Computed values

With r2SCAN meta-GGA, we obtain for SrLaCuO4 (I4mm) (+3% biaxial strain in the (001) plane) an average volume per atom of 14 A^3/atom. As measured, NaSi (C2/c) has a volume of 24.23 Å³/atom (293 K, diffraction). Calculations on NaSi (sodium silicide) (C2/c, No. 15) with SevenNet-l3i5+D3(BJ) (machine-learned potential) yield an average volume per atom of 22 A^3/atom. Calculations on BiCaNa3Se4 (P-43m, No. 215) with DFT (PBEsol) yield an average volume per atom of 31 A^3/atom. With DFT (PBE), we obtain for NiW (P4/mmm, No. 123) an average volume per atom of 13 A^3/atom. With PBE+D3, we obtain for AsGaInN (P3m1, No. 156) an average volume per atom of 19 A^3/atom. Experiment gives unstrained Si3N4 (P63/m) a volume of 10.40 Å³/atom (295 K, diffraction). Calculations on β-silicon nitride ((0001) plane strained biaxially by +1.6%) with GFN1-xTB (tight binding) yield an average volume per atom of 12 A^3/atom. Calculations on MoSi4TaTi2 (Pmm2, No. 25) ((001) plane strained biaxially by -0.75%) with DFT (PBE) yield an average volume per atom of 15 A^3/atom. With GFN1-xTB (tight binding), we obtain for As6BGa5 (Cm, No. 8) an average volume per atom of 22 A^3/atom. With rVV10, we obtain for Te4TiV (P2/m, No. 10) an average volume per atom of 27 A^3/atom. With GFN1-xTB (tight binding), we obtain for AlAs2Ga (Cm, No. 8) (50% unlike-species pairs, Cm ordering) an average volume per atom of 23 A^3/atom. As measured, BaS2Sn (P21/c) has a volume of 28.57 Å³/atom (diffraction). With r2SCAN meta-GGA, we obtain for BaS2Sn (P21/c, No. 14) an average volume per atom of 30 A^3/atom. With PET-OMAD-S (machine-learned potential), we obtain for CdHgSSe (R3m, No. 160) ((0001) plane strained biaxially by -3%) an average volume per atom of 26 A^3/atom. Calculations on Al5AsP4 (I-4, No. 82) with DFT (PBEsol) yield an average volume per atom of 21 A^3/atom. Calculations on CoOPbS (Cmcm, No. 63) with DFT (PBE) yield an average volume per atom of 18 A^3/atom. With PET-MAD-S 1.6 (machine-learned potential), we obtain for As6In7P (R3, No. 146) an average volume per atom of 28 A^3/atom. When unstrained BaTiO3 (R3m) is measured, the volume is 12.83 Å³/atom (diffraction). Calculations on rhombohedral BTO (R3m, No. 160) ((0001) plane strained biaxially by -2%) with DFT (PBE) yield an average volume per atom of 13 A^3/atom. Calculations on HfSe8Zr3 (Amm2, No. 38) with DFT (PBEsol) yield an average volume per atom of 23 A^3/atom. With SevenNet-0 (machine-learned potential), we obtain for CHfNNb (P4/mmm, No. 123) ((001) plane strained biaxially by +1%) an average volume per atom of 12 A^3/atom. Calculations on AsBiCl12K4 (R-3m, No. 166) with MACE-MPA-0 (machine-learned potential) yield an average volume per atom of 32 A^3/atom. Calculations on NbWMo2S8 (P3m1) (+0.75% uniaxial strain along [1-100]) with PBE+D3(BJ) yield an average volume per atom of 18 A^3/atom. With r2SCAN meta-GGA, we obtain for AgCoCu2 (P6/mmm, No. 191) an average volume per atom of 16 A^3/atom. Calculations on AlGaP2 (R3m, No. 160) (12% unlike-species pairs, R3m ordering) with MACE-MPA-0 (machine-learned potential) yield an average volume per atom of 21 A^3/atom. Calculations on CNNbZr (R3m, No. 160) with MACE-MPA-0 (machine-learned potential) yield an average volume per atom of 12 A^3/atom. In the lab, Bi (R-3m) shows a volume of 35.39 Å³/atom (diffraction). Calculations on rhombohedral Bi (R-3m) with CHGNet 0.3.0 (machine-learned potential) (remark: doubtful: it relaxed to a cell whose proportions differ from the given one's by over 8%) yield an average volume per atom of 35 A^3/atom. Calculations on GeSi3Ti2W2 (Pmm2, No. 25) with DFT (PBEsol) yield an average volume per atom of 15 A^3/atom. With PBE+D3(BJ), we obtain for As3Ga4In4P5 (Cm, No. 8) (uniaxially strained by -0.8% along [010]) an average volume per atom of 24 A^3/atom. With DFT-LDA, we obtain for GeSiTi2 (Pmmm, No. 47) ((001) plane strained biaxially by +2%) an average volume per atom of 15 A^3/atom. Experiment gives unstrained PbTiO3 (P4mm) a volume of 12.66 Å³/atom (90 K, diffraction). Calculations on tetragonal perovskite PTO (uniaxially strained by +1.6% along [110]) with r2SCAN meta-GGA yield an average volume per atom of 13 A^3/atom. With r2SCAN+rVV10, we obtain for HfNi6Zr (P-6m2, No. 187) an average volume per atom of 13 A^3/atom. With MACE-MPA-0 (machine-learned potential), we obtain for GeSi5N8 (Pm) (+1.2% uniaxial strain along [001]) an average volume per atom of 11 A^3/atom. Calculations on Ge3LaRh (I4mm, No. 107) ((110) plane strained biaxially by -1.5%) with DFT (PBEsol) yield an average volume per atom of 19 A^3/atom. With PET-OMAD-S (machine-learned potential), we obtain for Al5GaP6 (Pm, No. 6) an average volume per atom of 20 A^3/atom.